Calculated properties

1. rock-salt BaSe in Fm-3m: r²SCAN highest Γ phonon frequency (with NAC) 172 cm⁻¹, zone-centre longitudinal optic mode frequency 172 cm⁻¹ [lab value: zone-centre LO phonon = 156 cm⁻¹]
2. O18 Pb2 Se5 V3 in Pnma: r2SCAN+rVV10 E_coh 4.60 eV atom⁻¹
3. chiral clathrate Ba6Ge25: revPBE heat of formation -0.28 eV atom⁻¹
4. F4 Li1 Y1 in I41/a: HSE calculated band gap 10.27 eV [lab value: band gap = 10.0 eV (scheelite)]
5. Ba1 Cu1 F1 S1 in P4/nmm: HSE06+D3 calculated minimum direct band gap 2.78 eV [lab value: optical gap = 3.2 eV (at about 300 K)]
6. ZrMo2 Laves phase: HSEsol heat of formation -0.12 eV atom⁻¹ [lab value: formation enthalpy = -17.4 kJ/mol (powder, high-temperature direct synthesis calorimetry)]
7. portlandite Ca(OH)2: r2SCAN+D4 shear modulus of a randomly oriented polycrystal 24.2 GPa, E (polycrystalline average) 60.6 GPa, isotropic Poisson's ratio 0.252, elastic stiffness coefficient c11 112 GPa, elastic stiffness coefficient c12 35.9 GPa, elastic stiffness coefficient c13 14.2 GPa [lab value: shear modulus = 21.2 GPa (single crystal, Brillouin scattering), Young's modulus = 38 GPa, Poisson's ratio = 0.225 (portlandite, polycrystal average from single-crystal elastic constants, Brillouin spectroscopy), C11 = 99.28 GPa (portlandite), C12 = 32.1 GPa (single crystal, Brillouin scattering), C13 = 8.4 GPa (single crystal, Brillouin scattering)]
8. Gd1 Pt1 in Pnma: PET-OMat (a learned potential that was trained on PBE), at its own relaxed structure and not DFT's mean atomic volume 23.1 A^3/atom [lab value: volume = 22.25 Å³/atom (diffraction)]
9. Ga1 N1: r2SCAN0 calculated minimum direct band gap 4.33 eV [lab value: band gap = 3.4 eV (wurtzite, at Γ)]
10. NiNb2O6 in Pbcn: RPBE heat of formation -2.07 eV atom⁻¹
11. magnetite (Fe3O4): PBE0 total magnetic moment per atom 0.57 μB per atom [lab value: saturation moment per atom = 0.576 μB (spinel)]
12. K2NiF4-type Sr2TiO4: r²SCAN lattice parameter along the a axis 3.892 angstrom [lab value: a = 3.884, c = 12.589 Å (295 K, powder XRD)]
13. O7 Ti4 in P-1: r2SCAN+U heat of formation -3.24 eV atom⁻¹ [lab value: formation enthalpy = -3389.6 kJ/mol (298 K)]
14. ZnSc2S4 thiospinel, r2SCAN-optimized structure: QSGW with the vertex calculated minimum direct band gap 2.27 eV [lab value: optical gap = 2.1 eV (spinel, optical absorption)]
15. Ga1 Nd1 O3 in Pnma: DFT-LDA (remark: the highest of several in any direction) zone-centre longitudinal optic mode frequency 651 cm⁻¹
16. hcp Mg in P63/mmc: r²SCAN shear modulus of a randomly oriented polycrystal 22.6 GPa, E (polycrystalline average) 57.2 GPa, isotropic Poisson's ratio 0.265, elastic stiffness coefficient c11 72.3 GPa, elastic stiffness coefficient c12 31.0 GPa, elastic stiffness coefficient c13 21.2 GPa [lab value: shear modulus = 16.7 GPa (polycrystal, 99.9+% purity), Young's modulus = 45 GPa (hexagonal), Poisson's ratio = 0.291 (A3, 298 K), C11 = 59.7 GPa (hcp, single crystal, 298 K), C12 = 25.94 GPa (hcp), C13 = 21.7 GPa]
17. B3 Ca4 Gd1 O10 in Cm: HSE m_spin(Gd) 6.85 μ_B
18. CsPbI2Br in Pnma: DFT-LDA mean atomic volume 41.4 A^3/atom [lab value: CsPbI2Br (P21/m): volume = 48.16 Å³/atom (295 K, diffraction)]
19. thenardite-type Ag2SO4, r2SCAN-optimized structure: RPA E_coh 3.54 eV atom⁻¹
20. sodalite-type Ca4Al6WO16 in I-43m: LAK heat of formation -3.20 eV atom⁻¹
21. Cd1 Cu1 O6 Se2 in P21/c: vdW-DF2 heat of formation -0.95 eV atom⁻¹
22. NdTe2 in P4/nmm: revPBE heat of formation -1.24 eV atom⁻¹
23. Cs2 Cu1 Nb1 Se4 in Fddd, after r2SCAN+rVV10 structural relaxation: CAM-B3LYP calculated band gap 5.25 eV
24. Cu1 P2 in P21/c: r²SCAN E_coh 3.72 eV atom⁻¹
25. tephroite (Mn2SiO4): SCAN m_spin(Mn) 4.21 μ_B [lab value: ordered moment = 2.56 μB (tephroite, single crystal, for Mn, 20 K, M1 site, antiferromagnetic component, in applied magnetic field, polarized neutron diffraction)]
26. B2 RuGa in Pm-3m: optB86b-vdW lattice parameter along the a axis 3.010 angstrom [lab value: a = 3.01 Å (CsCl type)]
27. type-I clathrate Ba4Cu3Ge20: r²SCAN mean atomic volume 22.6 A^3/atom [lab value: volume = 22.53 Å³/atom (diffraction)]
28. B6 Cl1 K3 O10 in R3m: revTPSS lattice parameter along the a axis 10.126 angstrom, lattice constant c 9.003 angstrom [lab value: a = 10.075, c = 8.864 Å (296 K, diffraction)]
29. cubic TaC: r2SCAN+rVV10, corrected for spin-orbit coupling heat of formation -0.71 eV atom⁻¹ [lab value: formation enthalpy = -146.4 kJ/mol, or -0.7587 eV/atom (single crystal, 298 K)]
30. Sr2AlNbO6 in Fm-3m: r2SCAN0 calculated band gap 5.73 eV
31. cubic ZnS: RPBE speed of sound for longitudinal waves 5.20 km s⁻¹, transverse elastic wave velocity 2.88 km s⁻¹, Θ_D 342 K [lab value: longitudinal speed of sound = 5.38 km/s (sphalerite), transverse speed of sound = 2.776 km/s (295 K, Voigt-Reuss-Hill average of measured elastic constants), Debye temperature = 315 K (cubic, 300 K)]
32. Heusler Co2TiAl: revPBE heat of formation -0.60 eV atom⁻¹ [lab value: formation enthalpy = -220 kJ/mol, or -0.57 eV/atom (powder, 298 K, high-temperature direct synthesis calorimetry)]